{"compound": "ZrSnS2Te2", "space_group": "P3m1", "system": "Ta substituting for Zr, 1 in 4", "method": "GGA-PBEsol", "density of states within about 0.4 eV of the Fermi energy [states/eV per atom]": 0.405}
{"compound": "TiMoAl6", "space_group": "C2/m", "system": "neutral O interstitial, 24-atom cell, from the pure elements", "method": "r²SCAN+rVV10", "formation energy E_f [eV]": -2.04}
{"compound": "LaCuOSe", "space_group": "P4/nmm", "system": "neutral Se-site vacancy, 32-atom cell, μ_i = μ_i(pure element)", "method": "PET-OMat-S (machine-learned potential)", "formation energy E_f [eV]": 2.53}
{"compound": "K2NaSbS4", "space_group": "I-42m", "method": "r²SCAN", "isotropic aggregate V_S [km/s]": 1.650, "Debye temperature derived from elastic moduli [K]": 184.1}
{"compound": "Au", "space_group": "Fm-3m", "system": "(111) surface, 16.5 Å film", "method": "revPBE+D3(BJ)", "electron work function [eV]": 5.17, "observed": "work function = 5.33 eV (single crystal, (111) face, recommended from several methods)"}
{"compound": "orthorhombic perovskite KNbO3", "system": "ε_biaxial = -1%, strain plane (100)", "method": "HSE06@PBE", "calculated maximum gap around the Fermi energy [eV]": 3.695, "calculated E_gap (HOMO-LUMO) [eV]": 3.695}
{"compound": "HfZrGe2S2", "space_group": "P4mm", "system": "neutral S-on-Ge antisite defect, 24-atom supercell", "method": "GGA-PBEsol", "density of states within about 0.4 eV of the Fermi energy [states/eV per atom]": 0.275}
{"compound": "sudburyite (PdSb)", "space_group": "P63/mmc", "system": "(10-10) slab, 14.1 Å thick", "method": "LDA", "surface energy σ [J m-2]": 0.95}
{"compound": "HfZrO4", "space_group": "I41/a", "system": "neutral Zr vacancy, 24-atom cell", "method": "BLYP", "calculated maximum gap around the Fermi energy [eV]": 3.588, "calculated E_gap (HOMO-LUMO) [eV]": 0.000}
{"compound": "SiC(10-10)", "space_group": "P63/mmc", "system": "12.4 Å thick", "method": "WC", "density of states within about 0.2 eV of the Fermi energy [states/eV per atom]": 0.351}
{"compound": "SnSi5Ge6", "space_group": "P3m1", "system": "neutral Ge vacancy (site 1 of 6), 36-atom cell", "method": "GGA-PBEsol", "remark": "doubtful: the moment doesn't fit the electron count, so bands are partly filled on this k-mesh", "M_tot per cell [μB]": 0.726, "largest atomic spin magnetic moment [μB]": 0.068}
{"compound": "Sc2GaBAl4N8", "space_group": "I-4m2", "method": "LDA", "remark": "doubtful: it includes the strain energy of another functional's geometry", "excess enthalpy over a mechanical mixture of P-42m ScGaAl2N4 and P-42m ScBAl2N4 [meV per atom]": 36.16}
{"compound": "ordered CsCl0.5I0.5(11-20)", "space_group": "R-3m", "system": "10.0 Å thick", "method": "SCAN", "remark": "doubtful: it includes the strain energy of another functional's geometry", "surface energy σ [J m-2]": 0.17}
{"compound": "Ni3In2Sb2", "space_group": "Cm", "method": "GGA-PBE", "length of lattice vector a [Å]": 12.39, "unit-cell edge length b [Å]": 4.069, "cell parameter along the c axis [Å]": 5.291, "angle β between the conventional lattice vectors a and c [deg]": 104.9}
{"compound": "Co2SiO4", "space_group": "I41/amd", "system": "Al substituting for Si, 1-in-4 replacement", "method": "AM05", "density of states within about 0.4 eV of the Fermi energy [states/eV per atom]": 0.637, "degree of spin polarisation around E_F [%]": -93.19, "M_tot per cell [μB]": 25, "largest atomic spin magnetic moment [μB]": 2.649}
{"compound": "Bi2Sb2SeTe5", "space_group": "Cm", "system": "neutral Sb-site vacancy (next to 3 Se and 3 Te), 30-atom cell, μ_i = μ_i(pure element)", "method": "LDA", "remark": "doubtful: it includes the strain energy of another functional's geometry", "formation energy E_f [eV]": 2.09}
{"compound": "antiperovskite Ca3PbO", "space_group": "Pm-3m", "system": "F substituting for O, 1-in-7 replacement", "method": "GGA-PBEsol", "length of lattice vector a [Å]": 4.820, "average nearest-neighbor distance at the 6-coordinate dopant site [Å]": 2.510, "change in cell volume per atom [%]": 1.004}
{"compound": "Li2SiO3(110)", "space_group": "Cmc21", "system": "9.3 Å thick", "method": "r²SCAN", "E_vac − E_CBM [eV]": 1.05}
{"compound": "NiFe", "system": "(101) film, about 8 Å thick, with Ru for the outermost Fe", "method": "GGA-PBE", "density of states within about 0.2 eV of the Fermi energy [states/eV per atom]": 1.152, "degree of spin polarisation around E_F [%]": -12.28, "largest atomic spin magnetic moment [μB]": 2.714}
{"compound": "ordered Mg0.5Zn0.5O(11-20)", "space_group": "P3m1", "system": "6.6 Å thick", "method": "HSE06@PBE", "ionization energy [eV]": 7.28}
{"compound": "tungstenite (WS2)", "space_group": "P63/mmc", "system": "2D sheet, thickness of 3 layers", "method": "HSE06@PBE", "calculated energy band gap [eV]": 1.73, "observed": "WS2 (monolayer, P63/mmc): optical gap = 2.01 eV (monolayer, 295 K, photoluminescence)"}
{"compound": "NbMoS4", "space_group": "P-6m2", "system": "neutral Mo-on-Nb antisite defect, 24-atom cell, μ_i = μ_i(pure element)", "method": "PBE+D3(BJ)", "formation energy E_f [eV]": 0.42}
{"compound": "PtPdSi2", "space_group": "Pmn21", "method": "GGA-PBE", "length of lattice vector a [Å]": 3.562, "unit-cell edge length b [Å]": 5.627, "cell parameter along the c axis [Å]": 6.072, "density ρ [g/cm^3]": 9.761, "⟨d_NN⟩ [Å]": 2.445, "smallest interatomic separation [Å]": 2.435}
{"compound": "zinc-blende Si0.5Ge0.5(110)", "system": "13.8 Å thick hydrogen-passivated film", "method": "HSE06@PBE", "calculated energy band gap [eV]": 1.51, "observed": "Si0.5Ge0.5 (alloy, amorphous): optical gap = 1.43 eV (film, hydrogenated a-Si,Ge:H, about 50 at.% Ge, magnetron sputtered, Tauc plot)"}